DFT results

Formula & Space group & System & measured & Theory & Remark & E$_{vac}$ − E$_{CBM}$ [eV] \\
\hline
orthorhombic ZrCa$_{2}$O$_{4}$(010) & Pbam, #55 & 19.6 Å thin film & - & WC & - & 0.91 \\
AuKBr$_{3}$ & - & (100)-oriented film, film thickness ~11 Å, plane indexed on the ordered lattice, I replacing the outermost Br atoms & - & HSE06 & - & 5.01 \\
monoclinic GaSr$_{2}$SbP(010) & P2$_{1}$/m, #11 & 4.4 Å thin film & - & r²SCAN & - & 3.36 \\
Rh2O3(II)-type Ga$_{2}$O$_{3}$(100) & - & 11.0 Å thin film & Ga2O3 (C2/m): electron affinity 4 eV (single crystal, (100) face, photoemission spectroscopy) & r2SCAN+D3(BJ) & - & 3.81 \\
monoclinic SnAuSbTe$_{3}$(010) & P2$_{1}$/m, #11 & 4.3 Å thin film & - & HSE06 & - & 3.91 \\
Cd$_{2}$MgCl$_{6}$ & - & neutral Cl monovacancy (next to 1 Cd and 2 Mg) in a sheet, supercell of 27 atoms & - & HSEsol & doubtful & 4.20 \\
monoclinic PtSSe & C2/m, #12 & freestanding sheet, 3-layer & - & HSE12 & - & 4.46 \\
InSiTe3 & - & sheet & - & HISS & - & 4.25 \\
double perovskite OsYBa$_{2}$O$_{6}$(110) & - & 11.8 Å thin film & - & HSE06 & not the ground state; doubtful & 3.44 \\
monoclinic AgYCaS$_{3}$(001) & P2$_{1}$/m, #11 & 8.8 Å thin film & - & HSE06 & - & 3.42 \\
trigonal OsCrKO$_{6}$(11$\bar{2}$0) & P312, #149 & 5.1 Å thin film & - & HSE06 & not the ground state; doubtful: this k-mesh is coarse for a metal & 3.85 \\
orthorhombic GaO(010) & Immm, #71 & 9.9 Å thin film & - & HISS & - & 2.34 \\
RbAg2Cl3 & - & (010) film, about 8 Å thick (on the ordered crystal's own axes), with Au for the outermost Ag & - & SCAN+rVV10 & - & 4.17 \\
WMoS2Te2 & Pm & sheet, 2 layers & - & rVV10 & doubtful & 5.24 \\
tetragonal AgRbI$_{2}$(100) & I$\bar{4}$m2, #119 & 9.0 Å thin film & - & LDA & - & 3.32 \\
hexagonal AlIn$_{2}$As$_{3}$(10$\bar{1}$0) & P6$_{3}$mc, #186 & 7.3 Å thin film & - & r²SCAN & - & 3.87 \\
rhombohedral AlGa$_{4}$P$_{3}$As$_{2}$(11$\bar{2}$0) & R3m, #160 & 5.9 Å thin film & - & r²SCAN & - & 4.90 \\
AuBa$_{2}$Sb & - & (110)-oriented film, film thickness ~12 Å, plane indexed on the ordered lattice, As replacing the outermost Sb atoms & - & PBEsol & - & 2.48 \\
Ga4N3P & R3m & (11-20) surface, 8.3 Å film & - & BEEF-vdW & - & 4.60 \\
orthorhombic NiCo$_{2}$TiSi$_{2}$(100) & Pmn2$_{1}$, #31 & 3.6 Å thin film & - & HISS & - & 3.68 \\
Li2RaSiS4 & I-42m & (100) surface, 16.5 Å film & - & r²SCAN & - & 2.99 \\
CuMoO4 & Cmcm & (110) surface, 4.8 Å film & - & HISS & - & 5.30 \\
InGa3AlSb5 & Cm & (010) surface, 8.8 Å film & - & r²SCAN & - & 3.91 \\
Ga$_{6}$Se$_{5}$S & - & freestanding sheet & - & HISS & doubtful & 3.30 \\